TiP-type ZrAs (space group P63/mmc), +1.8% shear strain between [11-20] and [0001]
functional: GGA-PBEsol
theoretical bandgap energy: 0.0 eV
observed: unstrained ZrAs (P63/mmc): band gap = 0 eV (metallic, no gap)

AgCd2Fe (space group P4/mmm)
functional: HSE
theoretical bandgap energy: 0.0 eV

Y4MgSe7 (space group Cm)
functional: mBEEF
theoretical bandgap energy: 1.2 eV

ZrAl2O5 (space group Cmcm), (001)-plane biaxial strain: +1%
functional: GW (G0W0@r2SCAN)
theoretical bandgap energy: 7.1 eV

rock salt strontia (space group Fm-3m)
functional: TASK
theoretical bandgap energy: 4.9 eV
observed: band gap = 5.7 eV

ZnMgO2 (space group R3m)
functional: GLLB-SC
theoretical bandgap energy: 3.9 eV
observed: Mg0.5Zn0.5O (alloy): band gap = 4.5 eV (film, metastable solid solution)

chromium diphosphide (CrP2) (space group P63/mmc)
functional: HSE
theoretical bandgap energy: 0.7 eV

ScLuSi2O7 (space group C2)
functional: HSE
theoretical bandgap energy: 6.7 eV

NaTlFe2O4 (space group C2)
functional: HSE
theoretical bandgap energy: 3.1 eV

Ag4CaSb2 (space group R-3m)
functional: N12-SX
theoretical bandgap energy: 0.0 eV

NaK2RbBr4 (space group P2/m), (001)-plane biaxial strain: +1.5%
functional: GGA-PBEsol
theoretical bandgap energy: 4.0 eV

P2Te3 (space group C2/m)
functional: mBJ
remark: doubtful: the gap is so narrow that the bands may be crossed or inverted
theoretical bandgap energy: 0.1 eV

Pt4Ti3 (space group I4/mmm), in the unit cell of Ti3Cu4
functional: HISS
theoretical bandgap energy: 0.0 eV

InZnSr4 (space group P4/mmm), +2.4% uniaxial deformation along [001]
functional: HSE
theoretical bandgap energy: 0.0 eV

YCd2SbO6 (space group R3)
functional: HISS
theoretical bandgap energy: 4.5 eV

HgZn3Se2Te2 (space group R3m)
functional: r2SCAN+D3(BJ)
remark: doubtful: the gap is so narrow that the bands may be crossed or inverted
theoretical bandgap energy: 0.1 eV

Al3BN2Sb2 (space group Cm)
functional: HSE03
theoretical bandgap energy: 0.0 eV

Al2CaC2 (space group P-3m1)
functional: WC
theoretical bandgap energy: 0.7 eV

AlGaZnNi (space group F-43m)
functional: HSE12s
theoretical bandgap energy: 0.0 eV

Pt3GeSi2 (space group Cm), in the unit cell of Pt3PdSi2
functional: HSE
theoretical bandgap energy: 0.0 eV

magnesium metasilicate ilmenite
functional: CAM-B3LYP
theoretical bandgap energy: 11.6 eV
observed: MgSiO3 (enstatite, Pbca): band gap = 8.8 eV (300 K, normal-incidence specular reflectance)

Al2GaNP2 (space group P3m1), (0001)-plane biaxial strain: -0.5%
functional: r2SCANh
theoretical bandgap energy: 1.0 eV

Sn3Pb3S2Se4 (space group P-3m1), +2.25% uniaxial deformation along [1-100]
functional: HISS+SOC
theoretical bandgap energy: 0.0 eV

BiLaRb2Te4 (space group P2/m), in the unit cell of Cs2LaBiTe4
functional: vdW-DF2
theoretical bandgap energy: 1.2 eV

NiMo (space group Pmma), in the unit cell of MoPt
functional: HSE
theoretical bandgap energy: 0.0 eV

NiCu2SiS3Te (space group Cm)
functional: HISS
remark: doubtful
theoretical bandgap energy: 1.3 eV

magnesium germanium nitride (MgGeN2) (space group R-3m), (10-10)-plane biaxial strain: -1.5%
functional: HSE
theoretical bandgap energy: 3.9 eV
observed: MgGeN2 (Pna21): band gap = 4.28 eV (film, optical transmittance)

Mg3HgTe4 (space group P-43m), at 4 GPa
functional: SCAN
theoretical bandgap energy: 1.5 eV

LiNa3K4S2Se2 (space group Fmm2)
functional: GGA-PBEsol
theoretical bandgap energy: 2.3 eV

ZrGe5Ta2C2 (space group I4/mmm)
functional: r2SCAN+SOC
theoretical bandgap energy: 0.0 eV

Cd7HgSe8 (space group P3m1)
functional: GGA-PBEsol
theoretical bandgap energy: 0.2 eV

CdMgO2 (space group R3m)
functional: GGA-PBEsol
theoretical bandgap energy: 0.7 eV